BiAsN2F2 in #15, under +3% shear between [001] and [010] | PBE0@PBE | computed minimum direct band gap 3.913 eV
alpha-Zn3P2, under biaxial strain of -1.6% in the (001) plane | PBE | mean atomic volume 18.5 A^3/atom; vs measured: unstrained Zn3P2 (P42/nmc): volume 18.59 Å³/atom (diffraction)
Nb2WMoS8 in P-6m2, +1% uniaxial strain along [11-20] | rev-vdW-DF2 | mean transverse normal strain -0.184 %
CaCl2 in Fm-3m | r2SCAN | computed E_gap 5.39 eV; vs measured: CaCl2 (Pnnm): band gap 10.5 eV (single crystal, XPS and quantum yield)
Sr2NbTiO6 in I4/m | PBEsol | E_f -3.15 eV per atom
ordered WS0.5Se1.5 in #156 | HSE06 (remark: doubtful: it includes the strain energy of another functional's geometry) | E_rel (reference: P-3m1 ordering, 20% unlike pairs) -0.748 meV/atom
Cd3SeTe2 in #119, under biaxial strain of -0.8% in the (001) plane | bond-order (force field) | strain energy per atom 0.691 meV/atom | mean in-plane stress (negative in compression) -0.440 GPa
GeTiO3 in R-3, -1% biaxial strain in the (0001) plane | vdW-DF2 | average electron effective mass 1.56 m0
LiAgGa2 in #225 | PBE (remark: doubtful) | average vF 11.69 10⁵ m/s
CuPt-ordered GaP0.5As0.5, under biaxial strain of -1% in the (0001) plane | SCAN | strain energy per atom 2.532 meV/atom | mean in-plane stress (negative in compression) -1.966 GPa
wurtzite-derived MgGeN2, under biaxial strain of +2% in the (100) plane | PBE+D3 | strain energy per atom 8.082 meV/atom | mean in-plane stress (negative in compression) 5.216 GPa
In2Al2PAs3 in #8, -2.4% strain along [010], no Poisson relaxation | PBEsol | strain energy per atom 5.519 meV/atom | uniaxial stress (+ tensile, − compressive) -3.011 GPa